First-principles data

| crystal | symmetry | system | method | remark | result | measured |
|---|---|---|---|---|---|---|
| alpha-thallium | - | - | LDA | - | average volume per atom 27.3 Å³/atom | volume = 28.04 Å³/atom (5 K, diffraction) |
| K<sub>2</sub>TeBr<sub>3</sub>Cl<sub>3</sub> | Cm | - | HSE12 | - | theoretical direct gap E<sub>g</sub>,dir 3.605 eV; hole eff. mass (directional harmonic avg.) 2.119 m₀ | - |
| rock salt magnesium selenide | Fm-3m | - | HSEsol | - | theoretical bandgap 2.65 eV | MgSe (zincblende, F-43m): band gap = 4.0 eV |
| Zr<sub>3</sub>TeSe<sub>5</sub> | P31m | using the Ti<sub>3</sub>TeSe<sub>5</sub> cell parameters | r²SCAN+D3(BJ) | - | D(E) averaged from about 0.2 eV below to about 0.2 eV above E<sub>F</sub> 0.190 states/eV per atom | - |
| CrB-type niobium monoboride | - | biaxially strained by +1.6% in the (001) plane, cell otherwise fixed | AM05 | - | D(E) averaged from about 0.2 eV below to about 0.2 eV above E<sub>F</sub> 0.248 states/eV per atom; mean Fermi speed 5.825 10⁵ m/s; energy difference ΔE with respect to the unstrained lattice 11.38 meV atom⁻¹; half-trace of the in-plane stress tensor (compression negative) 10.04 GPa | - |
| Mg4IrPdIn2 | P-6m2 | - | MACE-MPA-0 (machine-learned potential) | - | bulk modulus 72 GPa | - |
| Ga<sub>6</sub>AuLa | P4/mmm | at p = 5 GPa | PET-OMAD-S (machine-learned potential) | without LO-TO splitting | top zone-centre optical mode 275 1/cm | - |
| AlGa<sub>5</sub>P<sub>4</sub>Sb<sub>2</sub> | Pmm2 | (001) biaxial strain, ε = +1.5% | r2SCAN | - | theoretical bandgap 0.71 eV | - |
| NiSe2 | P-3m1 | - | LDA (VWN)+SOC | - | D(E) averaged from about 0.4 eV below to about 0.4 eV above E<sub>F</sub> 0.500 states/eV per atom | - |
| CuIrAg<sub>4</sub> | I422 | - | HSE06 | - | lowest q = 0 optical phonon frequency ν<sub>opt</sub> (minus sign if imaginary) 42.18 1/cm | - |
| SnMoS<sub>4</sub> | I-4 | - | PBEsol | doubtful: two programs disagree under PBEsol | average volume per atom 27.2 Å³/atom | - |
| HP3-silicon disulfide | - | - | GW (G0W0 from HSE06) | - | theoretical direct gap E<sub>g</sub>,dir 4.959 eV | - |
| In<sub>4</sub>Sc<sub>3</sub>Si<sub>2</sub> | P-62m | - | r2SCAN | - | electron-phonon resistivity at 300 K 84.3 micro-ohm cm | - |
| ZnSn<sub>2</sub>PbSe<sub>2</sub>S<sub>2</sub> | Cm | - | r²SCAN+rVV10+SOC | - | formation energy referenced to the Cm phases of PbSn<sub>2</sub>ZnS<sub>4</sub> and PbSn<sub>2</sub>ZnSe<sub>4</sub> 6.679 meV atom⁻¹ | - |
| Pd<sub>2</sub>LaSrSb<sub>2</sub> | P-3m1 | - | HSE06 | - | bulk modulus 69 GPa | - |
| Zn<sub>4</sub>CdMgTe<sub>6</sub> | P3m1 | - | r²SCAN+D3(BJ) | - | hole eff. mass (directional harmonic avg.) 0.364 m₀ | - |
| AuAgRb<sub>2</sub>Te<sub>2</sub> | P-6m2 | using the K<sub>2</sub>AgAuTe<sub>2</sub> cell parameters | HSE06 | doubtful | theoretical bandgap 0.20 eV | - |
| scheelite-type calcium molybdate | I4<sub>1</sub>/a | biaxially strained by +3% in the (110) plane, cell otherwise fixed | HSE06+BSE | - | binding energy of the lowest zero-momentum exciton 1.494 eV; first bright exciton energy E<sub>X</sub> 3.744 eV; real part of the complex refractive index at 589 nm with excitonic effects 2.071 | unstrained CaMoO4 (powellite, tetragonal, I41/a): refractive index = 1.974 (at 589 nm) |
| ZnHgSe<sub>2</sub> | R3m | - | r2SCAN | - | average volume per atom 26.0 Å³/atom | - |
| Sc5AuS8 | F-43m | - | PBEsol | - | average volume per atom 21.2 Å³/atom | - |
| MoTaTi<sub>6</sub>Ge<sub>4</sub> | C2/m | - | PET-OMat-S (machine-learned potential) | - | enthalpy of formation -0.48 eV per atom | - |
| Cs2VI3F | Immm | +2% uniaxial strain along [010] | PET-OMat-S (machine-learned potential) | - | average volume per atom 39.2 Å³/atom | - |
| MoW<sub>2</sub>Nb<sub>2</sub>Ta | Cmmm | - | HSE06 | - | average volume per atom 16.6 Å³/atom | - |
| Zn<sub>2</sub>LaSrSi<sub>2</sub> | P-3m1 | - | LDA | doubtful: the average over energy may be far from the value at the Fermi level itself, and can even change the other way | D(E) averaged from about 0.2 eV below to about 0.2 eV above E<sub>F</sub> 0.427 states/eV per atom | - |